Simulation summary

Q: What does DFT-HSE06 give for Cs2AuAlH6 (space group Cm)?
A: The calculated Eg (direct) is 5.030 eV, the reciprocal of the direction-averaged inverse hole effective mass is 1.519 m₀, the isotropic shear modulus μ (Hill approximation) is 3.35 GPa, the E_Hill is 8.73 GPa, the Poisson's ratio (Voigt–Reuss–Hill average) is 0.302 and the polycrystalline longitudinal sound velocity is 1.783 km s⁻¹.

Task: estimate the PBEsol+D3(BJ) result for Sr4Se2BrCl3 (space group Cm).
Answer: calculated Eg (direct) 3.418 eV

Task: estimate the DFT-HSE06 result for SrWO4 (space group P2/c).
Answer: calculated Eg (direct) 5.009 eV

Task: estimate the WC result for MgO (magnesia) (+1% axial strain in the [111] direction).
Answer: calculated Eg (direct) 4.514 eV
When unstrained MgO (Fm-3m) is measured, the band gap is 7.77 eV (reflectance).

Q: What does DD-r2SCANH+SOC give for tetragonal Fr2KBiH2F4 (space group I4/mmm, No. 139)?
A: The calculated Eg (direct) is 4.351 eV.

Q: What does DFT-HSE06 give for monoclinic SrY2F8 (space group C2/m, No. 12) (-1.5% axial strain in the [001] direction)?
A: The calculated Eg (direct) is 9.471 eV.

Q: What does DFT-r2SCAN give for tetragonal YCuOS (space group P4/nmm, No. 129) (cell parameters taken from YCuOSe)?
A: The calculated Eg (direct) is 1.575 eV.

Task: estimate the DFT-PBEsol result for tetragonal NaZn2AlS4 (space group I-42m, No. 121).
Answer: calculated Eg (direct) 2.367 eV

Task: estimate the DFT-HSE06 result for NaLaRuH6 (space group F-43m) (+4.5% shear strain between [001] and [110]).
Answer: calculated Eg (direct) 3.865 eV

Task: estimate the B1WC result for monoclinic SnCdS2 (space group C2, No. 5) (cell parameters taken from SnHgS2).
Answer: calculated Eg (direct) 1.828 eV

Task: estimate the TASK result for LiMgAgTe2 (space group I-4m2).
Answer: calculated Eg (direct) 2.687 eV

Q: What does N12-SX give for tetragonal Mg2CdZnTe4 (space group P-4m2, No. 115) (+3% biaxial strain parallel to (110))?
A: The calculated Eg (direct) is 2.236 eV.

Task: estimate the DFT-HSE06 result for trigonal ZnS (zinc(II) sulfide) (space group P3m1, No. 156) (-1% biaxial strain parallel to (10-10)).
Answer: calculated Eg (direct) 3.329 eV, strain energy Es 1.695 meV atom⁻¹ and average in-plane stress (tensile positive) -1.373 GPa
In the lab, unstrained ZnS (sphalerite, F-43m) shows a band gap of 3.6 eV.

Q: What does DD-RSH-CAM give for BaAl2Se4 (space group Cccm)?
A: The calculated Eg (direct) is 4.767 eV.

Task: estimate the DFT-r2SCAN result for KNaHgTe2 (space group I-4m2).
Answer: calculated Eg (direct) 0.573 eV

Q: What does r2SCAN+D3(BJ)-ATM give for orthorhombic Ca2SnO4 (dicalcium stannate) (space group Pbam, No. 55)?
A: The calculated Eg (direct) is 3.572 eV.
In experiments on Ca2SnO4 (Pbam), the band gap is 5.05 eV.

Q: What does DFT-HSE06 give for monoclinic Cs3KAu2P2 (space group Pm, No. 6)?
A: The calculated Eg (direct) is 1.398 eV and the reciprocal of the direction-averaged inverse hole effective mass is 1.207 m₀.

Q: What does DFT-PBEsol give for orthorhombic PbZn2Te3 (space group Imm2, No. 44)?
A: The calculated Eg (direct) is 1.588 eV.

Q: What does DFT-PBEsol give for rhombohedral Y3GaAlSb5 (space group R3m, No. 160)?
A: The calculated Eg (direct) is 0.357 eV.

Task: estimate the DFT-PBEsol result for In2Si2O7 (space group P21/c).
Answer: calculated Eg (direct) 2.855 eV

Task: estimate the DFT-r2SCAN result for orthorhombic CaO2 (calcium dioxide) (space group Pna2_1, No. 33) (-2% biaxial strain parallel to (001)).
Answer: calculated Eg (direct) 4.231 eV

Task: estimate the r2SCAN+D3(BJ) result for ZnWO4 (space group P2/c) (+2.4% uniaxial strain along [001], other dimensions held).
Answer: calculated Eg (direct) 3.334 eV

Task: estimate the SCAN0 result for triclinic MgZnI3Br (space group P1, No. 1).
Answer: calculated Eg (direct) 5.211 eV

Q: What does B3LYP give for orthorhombic HfSiC2 (space group Pmc2_1, No. 26)?
A: The calculated Eg (direct) is 1.621 eV.

Q: What does r2SCAN+D3(BJ) give for monoclinic Nb2O5 (niobia) (space group C2/m, No. 12) (+3% axial strain in the [001] direction)?
A: The calculated Eg (direct) is 3.140 eV.
Experiment gives unstrained Nb2O5 (orthorhombic, Pbam) a band gap of 3.5 eV.

Q: What does evGW0@r2SCAN give for CdSnSeO6 (space group P312)?
A: The calculated Eg (direct) is 3.814 eV.

Task: estimate the TASK result for B5N3PAs (space group Imm2).
Answer: calculated Eg (direct) 0.892 eV

Task: estimate the rVV10 result for monoclinic SiP (silicon monophosphide) (space group C2/m, No. 12) (uniaxial [010] strain of +3%, laterally clamped).
Answer: calculated Eg (direct) 0.905 eV
In experiments on unstrained SiP (Cmc21), the band gap is 1.71 eV.

Q: What does DFT-r2SCAN give for monoclinic Ba2Ca2SiGeO8 (space group Pm, No. 6)?
A: The calculated Eg (direct) is 4.828 eV.

Task: estimate the DFT-HSE06 result for orthorhombic BaCaBeSb2 (space group Cmc2_1, No. 36) (+0.8% biaxial strain parallel to (100)).
Answer: calculated Eg (direct) 0.927 eV

Task: estimate the DFT-HSE06 result for rhombohedral RbRhTe2 (space group R-3m, No. 166).
Answer: calculated Eg (direct) 1.265 eV

Task: estimate the HISS result for Ruddlesden-Popper distrontium titanate (space group I4/mmm, No. 139).
Answer: calculated Eg (direct) 4.441 eV